Simulation summary

Within hybrid DFT (HSE06), a film, in (001) orientation, of AuRa2O3 (with a thickness of about 13 Å, orientation given in the ordered crystal's own axes) is found to have a theoretical bandgap of 0.00 eV. Within DFT (r2SCAN), the neutral Ge(Mn) defect in orthorhombic NiMnGe in Pnma, no. 62 (supercell size: 24 atoms) is found to have a DOS within ~0.4 eV of EF of 0.446 states/eV per atom, a spin polarization around the Fermi energy of -14.80 %, a net magnetic moment of the simulation cell (spin only) of 23.94 Bohr magnetons and a highest spin magnetic moment among all atomic sites of 3.682 Bohr magnetons. The (010) surface of Y2Se3 in C2/c (12.0 Å film) was studied in DFT (PBEsol), where its EA equals 3.72 eV. Within r2SCAN+rVV10, TiMnF6(001) surface in Fm-3m, no. 225 (thickness t = 4.0 Å) is found to have a net spin moment of 0.62 μB/atom. RuAg in R-3m, no. 166 was studied in DFT (r2SCAN), where its unit-cell edge length a equals 2.724 angstrom, its unit-cell parameter c equals 14.22 angstrom, its volumetric mass density equals 11.39 g/cm^3, its average nearest-neighbor distance ⟨dNN⟩ equals 2.724 angstrom and its minimum distance between any two atoms equals 2.724 angstrom. Within DFT-LDA, the neutral N(C) defect in a sheet of CoC4N2H4Cl2 (supercell size: 26 atoms) (remark: doubtful: the moment doesn't fit the electron count, so bands are partly filled on this k-mesh) is found to have a net magnetic moment of the simulation cell (spin only) of 5.802 Bohr magnetons and a highest spin magnetic moment among all atomic sites of 2.436 Bohr magnetons. NiBaGe(100) surface in Pnma, no. 62 (thickness t = 11.7 Å) was studied in MS-PBEl, where its vacuum work function equals 2.51 eV. Within r2SCAN+SOC, RhIrLa2Mg4(010) surface in Amm2, no. 38 (thickness t = 8.3 Å) (remark: doubtful: it includes the strain energy of another functional's geometry) is found to have a surface energy σ of 0.98 J/m². Co3ZrSi2 in P6/mmm, no. 191 was studied in DFT (PBEsol), where its DOS within ~0.4 eV of EF equals 0.685 states/eV per atom. TiZr2HfS8 in C222, no. 21 was studied in hybrid DFT (HSE06), where its theoretical bandgap equals 0.90 eV. CrMn2CGe(100) surface in I4/mcm, no. 140 (thickness t = 10.4 Å) was studied in DFT (PBEsol) (remark: doubtful: differences from other cells or methods may come from unequal k-meshes, smearings or other settings), where its highest spin magnetic moment among all atomic sites equals 2.428 Bohr magnetons. Within DFT (r2SCAN), PbAgCe in P63mc, no. 186 is found to have a highest spin magnetic moment among all atomic sites of 1.004 Bohr magnetons. Within DFT (r2SCAN), Nb3Te in Pm-3n is found to have a unit-cell edge length a of 5.266 angstrom, a volumetric mass density of 9.240 g/cm^3, an average nearest-neighbor distance ⟨dNN⟩ of 2.711 angstrom and a mean nearest-neighbour (NN) distance of tellurium for a coordination number of 12 of 2.944 angstrom. In experiments on it, a = 5.261 Å. Within hybrid DFT (HSE06), the (010) surface of In2VO5 in Cmcm (10.7 Å film) is found to have a net spin moment of 0.12 μB/atom. Al6AuLa2Ge4(10-11) surface in R-3m, no. 166 (thickness t = 11.0 Å) was studied in GAM (remark: doubtful: it includes the strain energy of another functional's geometry), where its surface energy σ equals 0.68 J/m². CuSnSb2 in I-42d was studied in DFT (r2SCAN), where its DOS within ~0.4 eV of EF equals 0.456 states/eV per atom. Within TASK, InAl2As3 in Cmc21, no. 36 is found to have a hole conductivity effective mass (directional harmonic mean) of 0.327 m₀. Within DFT (PBEsol), Ru2Ag3LiO6(010) surface in C2/m, no. 12 (thickness t = 13.3 Å) (remark: doubtful: the cell isn't fully relaxed) is found to have a surface energy σ of 1.36 J/m². Within r2SCAN+rVV10, Zn2CuPdBa4 in P-6m2, no. 187 is found to have a ΔEf of -0.26 eV/atom. Within DFT (PBEsol), AlBi2ScO6(010) surface in P21/c, no. 14 (thickness t = 8.4 Å) is found to have a surface energy σ of 0.99 J/m². Within r2SCAN+rVV10, the N(C) defect in α-YC2 (1/16 substitution) is found to have a substitution energy of -1.11 eV. Within DFT (r2SCAN), the neutral v(Pt) defect (site 2 of 3) in Pt4MgCa2Ge3 in C222, no. 21 (relative to the pure elements, supercell of 30 atoms) is found to have an E_form of 1.29 eV. Within PET-MAD-S 1.6 (machine-learned potential), Li2KCs3Sb2 in Pm, no. 6 is found to have a cell volume per atom of 41.5 Å³ per atom. Within HSE03, the neutral O(i) defect in Al3CoTa2 in P63/mmc, no. 194 (supercell size: 36 atoms) is found to have a DOS within ~0.4 eV of EF of 0.482 states/eV per atom. Within DFT (PBEsol), InRh3Mg2(100) surface in Cmmm, no. 65 (thickness t = 11.0 Å) is found to have a surface energy σ of 1.78 J/m². Al3Ir in P42/mnm, no. 136 was studied in r2SCAN+D3(BJ), where its ΔEf equals -0.58 eV/atom. Within DFT (r2SCAN), Sn8GaTlZn6Ba4 in I-42m, no. 121 is found to have a ΔEf of -0.44 eV/atom. A sheet of InSiTe3 was studied in DFT-LDA, where its theoretical largest gap near EF equals 0.765 eV and its theoretical electronic gap between occupied and empty levels equals 0.765 eV. CrGa2AlO6 in R3 was studied in DD-PBE0, where its theoretical largest gap near EF equals 5.182 eV, its theoretical electronic gap between occupied and empty levels equals 5.182 eV and its highest spin magnetic moment among all atomic sites equals 2.592 Bohr magnetons. Within DD-r2SCANH, the neutral F(i) defect in SrGeF6 in R-3, no. 148 (supercell size: 32 atoms) is found to have a theoretical electronic gap between occupied and empty levels of 9.227 eV, a net magnetic moment of the simulation cell (spin only) of 1 Bohr magnetons and a highest spin magnetic moment among all atomic sites of 0.873 Bohr magnetons. Within hybrid DFT (HSE06), CsBr3(010) surface in Pnma, no. 62 (thickness t = 9.8 Å) is found to have an ionization potential (IP) of 6.85 eV. NiCr4V5(101) surface in P4/mmm, no. 123 (thickness t = 8.5 Å) was studied in DFT (PBEsol), where its surface energy σ equals 3.34 J/m².